Simulation summary

GGA-PBEsol run on alpha-cobalt (No. 194) finished: cell length a = 2.455 Å, lattice constant c = 3.961 Å; vs measured: a = 2.507, c = 4.069 Å (α, hP2, 298 K)
GGA-PBE run on beta-LiAg (No. 221) finished: cell length a = 3.175 Å, density = 5.957 g/cm3, mean nearest-neighbour distance = 2.750 Å, average nearest-neighbor distance around Li (CN = 8) = 2.750 Å; vs measured: a = 3.17 Å (β, CsCl type, 298 K), density 5.99 g/cm³ (CsCl type)
GGA-PBEsol run on β-silicon nitride, Al_Si center, on 1 of 12 sublattice sites finished: cell length a = 7.670 Å, lattice constant c = 2.925 Å, average distance from the dopant site to its 4 nearest neighbors = 1.833 Å, per-atom volume change ΔV/V0 = 1.607 %
GGA-PBE run on HfZr2TiO8 (P-42m), N substituting for O (3-fold site), 12.5% N finished: cell length a = 5.144 Å, lattice constant c = 5.122 Å, average distance from the dopant site to its 3 nearest neighbors = 2.159 Å, per-atom volume change ΔV/V0 = 2.325 %
GGA-PBE run on SiGe (P21/m), under -1.2% of biaxial strain in the (001) plane ({110} on the underlying cubic axes) finished: cell length a = 5.532 Å, b = 3.925 Å, lattice constant c = 7.984 Å
GGA-PBE run on anti-NiAs-type niobium nitride finished: cell length a = 2.983 Å, lattice constant c = 5.571 Å; vs measured: a = 2.968, c = 5.535 Å (δ', anti-NiAs type, nominal formula, NbNx)
r²SCAN run on monoclinic InAl5N6 (No. 8), Mg_Al center (site 5 of 5), on 1 of 15 sublattice sites finished: cell length a = 11.69 Å, b = 3.172 Å, lattice constant c = 7.556 Å, average distance from the dopant site to its 4 nearest neighbors = 2.064 Å, per-atom volume change ΔV/V0 = 1.160 %
GGA-PBEsol run on chalcopyrite copper indium sulfide (No. 122) finished: cell length a = 5.484 Å, lattice constant c = 11.05 Å, density = 4.845 g/cm3, mean nearest-neighbour distance = 2.334 Å, shortest interatomic distance d_min = 2.283 Å; vs measured: a = 5.528, c = 11.08 Å (chalcopyrite, 298 K), density 4.75 g/cm³ (chalcopyrite)
GGA-PBE run on monoclinic In4Al4As7Sb (No. 6), Se_As center (site 6 of 7), on 1 of 14 sublattice sites finished: cell length a = 8.530 Å, b = 4.273 Å, lattice constant c = 12.06 Å, average distance from the dopant site to its 4 nearest neighbors = 2.720 Å, per-atom volume change ΔV/V0 = 1.135 %
r²SCAN run on rhombohedral Mg2SnSiO6 (No. 146), Ge_Si center, on 1 of 7 sublattice sites finished: cell length a = 5.041 Å, lattice constant c = 13.67 Å, average distance from the dopant site to its 6 nearest neighbors = 1.907 Å, per-atom volume change ΔV/V0 = 0.793 %
GGA-PBE run on chalcopyrite CuInSe2 (I-42d) finished: cell length a = 5.869 Å, lattice constant c = 11.81 Å, density = 5.492 g/cm3, mean nearest-neighbour distance = 2.500 Å, shortest interatomic distance d_min = 2.449 Å; vs measured: a = 5.789, c = 11.612 Å (chalcopyrite, 298 K), density 5.77 g/cm³ (chalcopyrite)
r2SCAN+rVV10 run on rhombohedral SnSb2Te4 (No. 166) finished: cell length a = 4.340 Å, lattice constant c = 42.08 Å; vs measured: a = 4.31, c = 41.7 Å (hR7, electron diffraction)
PBE+D3(BJ) run on trigonal tellurium (No. 152) (remark: doubtful: the k-mesh, or the interpolation on it, may be too coarse) finished: cell length a = 4.374 Å, lattice constant c = 5.935 Å; vs measured: a = 4.457, c = 5.926 Å (α (γSe type), 298 K)
GGA-PBEsol run on monoclinic lithium metaborate finished: cell length a = 5.847 Å, b = 4.368 Å, lattice constant c = 6.405 Å, density = 2.232 g/cm3, mean nearest-neighbour distance = 1.499 Å, ∠(a, c) of the conventional cell = 115.2 deg; vs measured: a = 5.853, b = 4.346 Å (monoclinic, infinite BO2 chains, single crystal, P2_1/c setting, single-crystal XRD, on the paper's own axes), density 2.18 g/cm³
GGA-PBEsol run on tetragonal LiFeP (No. 129) finished: cell length a = 3.659 Å, lattice constant c = 5.864 Å; vs measured: a = 3.692, c = 6.031 Å (powder X-ray diffraction)
GGA-PBEsol run on monoclinic W3GeSi5 (No. 5) finished: cell length a = 4.620 Å, b = 7.989 Å, lattice constant c = 6.641 Å, density = 10.36 g/cm3, mean nearest-neighbour distance = 2.563 Å, ∠(a, c) of the conventional cell = 90.27 deg
GGA-PBE run on trigonal CoIr2Si6 (No. 164), As_Si center (next to 4 Ir and 6 Si), on 1 of 24 sublattice sites finished: cell length a = 3.957 Å, lattice constant c = 9.837 Å, average distance from the dopant site to its 10 nearest neighbors = 2.749 Å, per-atom volume change ΔV/V0 = 0.735 %
GGA-PBE run on rhombohedral InGaAl2O6 (No. 146) finished: cell length a = 5.052 Å, lattice constant c = 13.73 Å
rev-vdW-DF2 run on monoclinic ordered MoS0.75Te1.25 (No. 6), Br_S center (site 3 of 3), on 1 of 6 sublattice sites finished: cell length a = 5.882 Å, b = 3.400 Å, lattice constant c = 13.72 Å, average distance from the dopant site to its 3 nearest neighbors = 2.613 Å, per-atom volume change ΔV/V0 = 0.467 %
GGA-PBEsol run on A15 Ta3Sn, Hf_Ta center, doped with 4.17% hafnium finished: cell length a = 5.272 Å, average distance from the dopant site to its 14 nearest neighbors = 3.085 Å, per-atom volume change ΔV/V0 = 0.479 %
r²SCAN run on tetragonal IrCoCuAl3 (No. 99), Si_Al center (next to 4 Cu and 4 Ir), on 1 of 12 sublattice sites finished: cell length a = 2.924 Å, lattice constant c = 8.789 Å, average distance from the dopant site to its 8 nearest neighbors = 2.514 Å, per-atom volume change ΔV/V0 = -0.583 %
r²SCAN run on MgZnGeO4 (C2/m) finished: cell length a = 10.37 Å, b = 6.002 Å, lattice constant c = 4.973 Å, density = 4.858 g/cm3, mean nearest-neighbour distance = 1.853 Å, ∠(a, c) of the conventional cell = 90.12 deg
GGA-PBEsol run on trigonal MgCd2Zn5O8 (No. 156) finished: cell length a = 3.300 Å, lattice constant c = 21.65 Å
GGA-PBEsol run on orthorhombic RbAuS (No. 63) finished: cell length a = 6.581 Å, b = 8.128 Å, lattice constant c = 6.593 Å, density = 5.924 g/cm3, mean nearest-neighbour distance = 2.649 Å, shortest interatomic distance d_min = 2.303 Å; vs measured: a = 6.639, b = 8.119, c = 6.596 Å (diffraction, on the paper's own axes)